Computed values

compound  symmetry  observed  functional  result
orthorhombic CaTa2O6  Pnma  a = 11.068, b = 7.505, c = 5.378 Å (diffraction, on the paper's own axes)  HSE06+D3  lattice constant a 11.008 Å; lattice constant b 7.453 Å; lattice constant c 5.317 Å
Fe2BP3O12  P63/m  a = 8.031, c = 7.409 Å (293 K, diffraction)  DFT (r2SCAN)  lattice constant a 8.035 Å; lattice constant c 7.431 Å
alpha-Zr  -  a = 3.231, c = 5.146 Å (α, hexagonal)  BLYP  lattice constant a 3.267 Å; lattice constant c 5.230 Å
L21 Co2TiSn  -  a = 6.073 Å (298 K)  PBE+D3  lattice constant a 6.018 Å
alpha-Mn2SiO4  -  a = 10.6, b = 6.258, c = 4.903 Å (diffraction, on the paper's own axes)  vdW-DF2  lattice constant a 10.787 Å; lattice constant b 6.373 Å; lattice constant c 5.002 Å
B1 PbSe  -  a = 6.117 Å (cubic)  DFT (PBE)  lattice constant a 6.215 Å
omeiite (OsAs2)  Pnnm  a = 5.412, b = 6.19, c = 3.013 Å (on the paper's own axes)  vdW-DF-cx  lattice constant a 5.433 Å; lattice constant b 6.204 Å; lattice constant c 3.017 Å
hexagonal close-packed Tl  -  a = 3.457, c = 5.525 Å (α, A3)  r2SCAN+rVV10  lattice constant a 3.487 Å; lattice constant c 5.513 Å
cubic ScRh3  Pm-3m  a = 3.898 Å (ordered Cu3Au type)  HSE06+D3  lattice constant a 3.827 Å
scheelite-type SrMoO4  I41/a  a = 5.36, c = 11.94 Å (scheelite)  DFT (PBE)  lattice constant a 5.464 Å; lattice constant c 12.190 Å
scheelite-type ZrGeO4  -  a = 4.871, c = 10.57 Å (scheelite)  r2SCANh  lattice constant a 4.860 Å; lattice constant c 10.561 Å
tetragonal Zn3P2S8  P-4n2  a = 7.823, c = 9.053 Å (diffraction)  r2SCAN-L  lattice constant a 7.826 Å; lattice constant c 9.103 Å
tetragonal TlInTe2  I4/mcm  a = 8.478, c = 7.186 Å (diffraction)  r2SCAN0  lattice constant a 8.635 Å; lattice constant c 7.262 Å
orthorhombic Tl3PS4  Pnma  a = 8.733, b = 10.849, c = 8.959 Å (diffraction, on the paper's own axes)  DFT (PBE)  lattice constant a 9.151 Å; lattice constant b 11.135 Å; lattice constant c 9.251 Å
AgPd(IO3)3  P-1  -  SCAN  lattice constant a 7.306 Å; lattice constant b 8.071 Å; lattice constant c 8.467 Å; cell angle α 63.28 degrees; cell angle β 76.59 degrees; cell angle γ 82.71 degrees
cubic Ru2VGe  Fm-3m  -  BEEF-vdW  lattice constant a 6.039 Å
monoclinic GeP  C2/m  a = 15.195, b = 3.634, c = 9.194 Å (single crystal, single-crystal X-ray diffraction, on the paper's own axes)  SCAN  lattice constant a 16.190 Å; lattice constant b 3.630 Å; lattice constant c 9.555 Å; cell angle β 106.03 degrees
delafossite AgInO2  R-3m  a = 3.276, c = 18.875 Å (3-layer polytype, powder X-ray diffraction)  B3LYP  lattice constant a 3.338 Å; lattice constant c 19.066 Å
rocksalt TiN  Fm-3m  a = 4.242 Å (cubic)  OFR2  lattice constant a 4.218 Å
CsOs2O6  Fd-3m  a = 10.148 Å (beta-pyrochlore, cubic, 300 K, powder XRD)  optB86b-vdW  lattice constant a 10.185 Å
natisite-type Li2TiGeO5  -  a = 6.611, c = 4.437 Å (X-ray powder diffraction)  r2SCAN+D4  lattice constant a 6.595 Å; lattice constant c 4.403 Å
cubic V3Si  -  a = 4.71 Å  revTPSS  lattice constant a 4.662 Å
B20 MnSi  P213  a = 4.556 Å (diffraction)  r2SCAN+rVV10  lattice constant a 4.547 Å
half-Heusler LaPdBi  -  a = 6.82 Å  hybrid DFT (HSE06)  lattice constant a 6.907 Å